First-principles data

HfO2 (space group P42/nmc), +1.2% uniaxial strain along [001] / HSE06@PBE / calculated lowest direct bandgap: 6.529 eV; vs experimental value: unstrained HfO2 (phase not stated): smallest direct gap = 5.9 eV
monoclinic Li2O8V3W (space group C2/c) / r2SCAN / net magnetic moment μ: 0.07 μ_B/atom
half-Heusler GePtTi (space group F-43m), +1.6% equibiaxial strain in (001), other strain components zero / HSE06 / calculated lowest direct bandgap: 2.515 eV
monoclinic Cl6Mg2Zn (space group C2/m) / PBE+D3(BJ) / lowest zone-center optical phonon frequency (negative if imaginary): 72.96 cm⁻¹ / relative permittivity εr (electronic contribution, averaged over directions): 3.096 / static refractive index n(0) averaged over directions: 1.760
WVC2 (space group Pmm2) / vdW-DF-C09 / formation energy from the elements: -0.22 eV atom⁻¹
hexagonal MoN2V (space group P-6m2), under biaxial strain of +2% in the (0001) plane / PBEsol (remark: without LO-TO splitting) / ω_max(Γ): 619 cm⁻¹
tetragonal InO6Sr2Ta (space group I4/m) / PBEsol / volume per atom: 13.4 Å³/atom; vs experimental value: volume = 13.68 Å³/atom (diffraction)
rhombohedral Al3O8ScZn2 (space group R-3m) / PBEsol / volume per atom: 10.0 Å³/atom
hexagonal close-packed titanium, +2.25% [0001] uniaxial strain / EAM (force field) (remark: without LO-TO splitting) / ω_max(Γ): 296 cm⁻¹
tetragonal Ge3Si2Sn (space group I-4m2) / AM05 (remark: doubtful: the gap is so narrow that the bands may be inverted) / hole effective mass mh* harmonically averaged over directions: 0.070 m_0
hexagonal AuCs3Te (space group P63/mmc) / PBE / calculated energy band gap: 2.00 eV
hexagonal AlC4SiZr6 (space group P-6m2) / WC / calculated energy band gap: 0.00 eV
CdSn2GeO4 (space group Cm), at 4.5 GPa / LDA / calculated lowest direct bandgap: 0.874 eV
trigonal CHfN2Nb2 (space group P3m1) / PET-OMAD-S (machine-learned potential) / formation energy from the elements: -1.21 eV atom⁻¹
hexagonal Ga2MgO6Si (space group P-6m2) / r2SCAN / calculated energy band gap: 0.92 eV
monoclinic AlGa3O6 (space group Cm), under biaxial strain of -0.5% in the (010) plane / PBEsol / conduction-band effective mass: 0.27 m_0
klockmannite copper monoselenide, under biaxial strain of +1.6% in the (0001) plane / PET-OMat-S (machine-learned potential) / total energy per atom referenced to zero strain: 5.750 meV per atom / mean in-plane stress (negative in compression): 2.727 GPa
orthorhombic N6Nb2Ti3W (space group Cmmm) / PBEsol / volume per atom: 9.8 Å³/atom
GeMoS4 (space group Imma) / PBEsol / mass per unit volume: 4.238 g/cc / mean distance to the closest neighbouring atom: 2.390 Å / unit-cell parameter a: 6.476 Å / unit cell dimension b: 7.023 Å / lattice parameter c: 10.23 Å / ⟨dNN⟩ (Ge site, 6-fold coordination): 2.457 Å
Pt5SSe5Te4 (space group P3m1), -3% biaxial strain in the (0001) plane, other dimensions held / PBE+D3(BJ) / mean distance to the closest neighbouring atom: 2.544 Å / shortest Pt–X distance (X in the first shell): 2.468 Å / longest Pt–X distance (X = first-shell neighbor): 2.617 Å
Ga3NPAs (space group P3m1) / LDA / formation energy from the elements: -0.28 eV atom⁻¹
trigonal C2SiZr (space group P3m1) / PET-OMAD-S (machine-learned potential) / lowest zone-center optical phonon frequency (negative if imaginary): 27.93 cm⁻¹
monoclinic NiPd2PtSi4 (space group Pm) / SevenNet-0 (machine-learned potential) / bulk modulus B0: 145 GPa
trigonal AlGaSb2 (space group P3m1) / PBEsol / mass per unit volume: 4.912 g/cc / mean distance to the closest neighbouring atom: 2.650 Å / unit-cell parameter a: 4.321 Å / lattice parameter c: 7.113 Å / ⟨dNN⟩ (Sb site, 4-fold coordination): 2.653 Å
trigonal H2HfO6Sb2 (space group P-3m1), P = 3 GPa / PBE+D3(BJ) / relative change in volume ΔV/V0: -13.52 %
tetragonal BrCsI2Pb (space group P4/mmm) / r2SCAN (remark: doubtful: it includes the strain energy of another functional's geometry) / formation energy from the elements: -1.39 eV atom⁻¹
monoclinic CMoNTi (space group Cm), -3.6% equibiaxial strain in (001), other strain components zero / PBEsol / density of states N(E) averaged over approximately EF ± 0.4 eV: 0.355 states/eV per atom / total energy per atom referenced to zero strain: 61.23 meV per atom / mean in-plane stress (negative in compression): -27.50 GPa
rhombohedral AlFeO3 (space group R32), P = 2 GPa / PET-OMat-S (machine-learned potential) / lowest zone-center optical phonon frequency (negative if imaginary): 197.1 cm⁻¹
beta-PbO2 (space group P42/mnm) / PBE / unit-cell parameter a: 5.084 Å / lattice parameter c: 3.444 Å / mass per unit volume: 8.927 g/cc / mean distance to the closest neighbouring atom: 2.207 Å; vs experimental value: a = 4.96, c = 3.39 Å (C4 (rutile) type), density = 9.63 g/cm³ (β)
tetragonal NbO6Pb2Ti (space group P4/mmm), under biaxial strain of +3.6% in the (110) plane / LDA / out-of-plane strain normal to (110): -3.247 %
monoclinic Al7CuMo2Ta (space group Cm) / PBE / formation energy from the elements: -0.23 eV atom⁻¹
orthorhombic tridymite (silicon dioxide) (space group C2221), +1.5% [100] uniaxial strain / PBE / volume per atom: 16.0 Å³/atom; vs experimental value: unstrained SiO2 (C2221): volume = 15.08 Å³/atom (diffraction)